DFT results

Formula, Symmetry, System, Theory, Remark, Result, experiment
PtPdGeSi, P21/m, cell parameters taken from PtNiGeSi, AM05, -, "near-Fermi-level density of states (DOS, window half-width ≈ 0.2 eV) 0.234 states/eV per atom", -
rhombohedral LaOF, R-3m, -, DFT (PBEsol), -, static dielectric constant ε_0 14.4, -
Co2Au3In3, P3m1, +3% uniaxial strain parallel to [0001], rVV10, -, magnetic moment 0.38 μB/atom, -
SnGe2SiO8, Imm2, -, vdW-DF-C09, -, effective mass of electrons 0.25 m_e, -
Hg2Zn5S6Te, R3m, -, HSE06 hybrid DFT, -, computed bandgap 0.35 eV, -
Ga2O3 (gallium oxide), R-3, +2.4% uniaxial strain parallel to [0001], PBE0@PBE, -, computed bandgap 5.03 eV, "unstrained Ga2O3 (β): band gap 4.6 eV (bulk sample, REELS)"
LaY, P-6m2, -, MACE-MPA-0 (machine-learned potential), -, bulk elastic modulus 35 GPa, -
CuAlCl4 (cuprous aluminum tetrachloride), P2/m, "+2.4% uniaxial deformation along [100], cell otherwise fixed", DFT-LDA, doubtful, hole effective mass (harmonic mean over directions) 4.536 m_e, -
CdInAlO4, R3m, +2% uniaxial strain parallel to [11-20], SevenNet-0+D3(BJ) (machine-learned potential), -, cell volume per atom 12.6 Å^3/atom, -
La2ScMo, Pmm2, -, DFT-LDA, -, "near-Fermi-level density of states (DOS, window half-width ≈ 0.2 eV) 1.405 states/eV per atom", -
SrPbHf2O6, P4/mmm, -, DFT (PBEsol), -, lattice parameter a 4.100 Å; unit cell dimension c 8.205 Å; density ρ 9.002 g/cc; mean NN distance 2.216 Å, -
Sn3Ge2SiN8, Pm, "+1.5% uniaxial deformation along [100], cell otherwise fixed", HSE06@PBE, -, computed minimum direct band gap 1.933 eV, -
ordered Sc0.5Al0.5N, P3m1, "+1.5% uniaxial deformation along [0001], cell otherwise fixed", rev-vdW-DF2, -, computed minimum direct band gap 3.060 eV, -
ordered In0.5Ga0.5Sb, R-3m, -, LAK, -, "near-Fermi-level density of states (DOS, window half-width ≈ 0.2 eV) 0.559 states/eV per atom; mean Fermi velocity ⟨v_F⟩ 8.960 10⁵ m/s", -
Al6AsSb5, Cm, -, r2SCAN meta-GGA, -, effective mass of electrons 0.18 m_e, -
AgAuF4 (silver tetrafluoroaurate), I4/mcm, -, DFT (PBEsol), -, cell volume per atom 14.6 Å^3/atom, volume 15.12 Å³/atom (diffraction)
Zr2WTiSi4, Pm, -, r2SCAN meta-GGA, -, "near-Fermi-level density of states (DOS, window half-width ≈ 0.2 eV) 0.476 states/eV per atom", -
WMoSe4, P-6m2, -, rev-vdW-DF2, -, cell volume per atom 20.6 Å^3/atom, -
MoGa4, Immm, -, PET-OMat-S (machine-learned potential), without LO-TO splitting, maximum zone-center phonon frequency (no LO-TO splitting) 293 cm-1, -
WMo3S4Se4, P3m1, -2.4% biaxial strain parallel to (0001), PBE+D3(BJ), -, lattice parameter a 3.135 Å; unit cell dimension c 25.08 Å; density ρ 7.123 g/cc; mean NN distance 2.442 Å; distance from molybdenum to the closest atom in its first coordination shell 2.388 Å; maximum distance from Mo to its first-shell neighbors 2.511 Å, -
Pb2InVO6, Pmm2, -1% biaxial strain parallel to (001), rev-vdW-DF2, -, cell volume per atom 14.6 Å^3/atom, -
4H-ZnS, P63mc, +4.5% shear strain between [11-20] and [1-100], r2SCAN+D4, -, lowest optical phonon frequency at Γ (imaginary shown as negative) 55.16 cm-1; mean clamped-ion dielectric constant 5.424, "unstrained ZnS (cubic, F-43m): electronic permittivity 5.13"
TiTaSi4, P21/m, P21/m order with 33% unlike pairs, vdW-DF-C09, doubtful: it includes the strain energy of another functional's geometry, energy relative to the P21/m ordering with 67% unlike pairs 0.327 meV/atom, -
CaSO4, F-43m, at 3 GPa, SCAN, doubtful: the differences between the cells may be largely numerical noise or rounding, effective mass of electrons 0.72 m_e, -